formula  symmetry  system  method  volume [Å3/atom]  measured
MgHgGe2As4  I-4  -  r2SCAN+D3(BJ)  25  -
InAl2As2P  #8  -  r²SCAN  24  -
RbAg3Mg4Sb4  #107  -  MS-B86bl  32  -
ZnCd2Se3  P3m1  -1% uniaxial strain along [0001]  PBEsol+U  26  -
BaLaPd6Au4  #71  -  HSE  20  -
LiC  #71  -  WC  12  volume 11.99 Å³/atom (diffraction)
L10 TiGa  -  -  DFT-LDA  15  -
AlIrF6  #148  -  PET-OMAD-S (machine-learned potential)  12  -
CaPdAg4  #216  ε_biax = +0.5% in the (111) plane  r²SCAN  19  -
ZnGa4P4S  R3m  -  vdW-DF2  22  -
BaHfAs2O8  #147  -  DFT-LDA  15  -
ordered HgIn0.5Al0.5Cl2  #8  -  r²SCAN  32  -
LiTiPdAl  #216  -  r²SCAN  14  -
Hf3ZrCN3  #107  -  r²SCAN  12  -
Ag2GaSn  #123  -  GGA-PBEsol  19  -
chromium tetraboride  #71  uniaxial strain ∥ [100]: +1.6%  HSE  7  unstrained CrB4 (Immm): volume 7.45 Å³/atom (diffraction)
NbGeAs  I4mm  -  HSE  16  -
IrPtRh2  #10  -  r²SCAN  14  -
YScIn2N4  #99  -  GGA-PBEsol  13  -
tetraarsenic triselenide  #166  external pressure of 1.5 GPa  r2SCAN+D3(BJ)  22  -
copper aluminum diselenide  #84  ε_biax = +2.25% in the (001) plane  r²SCAN  28  unstrained CuAlSe2 (I-42d): volume 21.54 Å³/atom (diffraction)
orthorhombic yttrium indium oxide  -  ε_biax = -0.8% in the (010) plane  PET-OMat-S+D3(BJ) (machine-learned potential)  13  unstrained YInO3 (P63cm): volume 13.86 Å³/atom (diffraction)
zinc selenide  #156  -  PET-OMAD-S (machine-learned potential)  22  ZnSe (F-43m): volume 22.55 Å³/atom (diffraction)
Ge3SSeTe  #8  -  GGA-PBEsol  23  -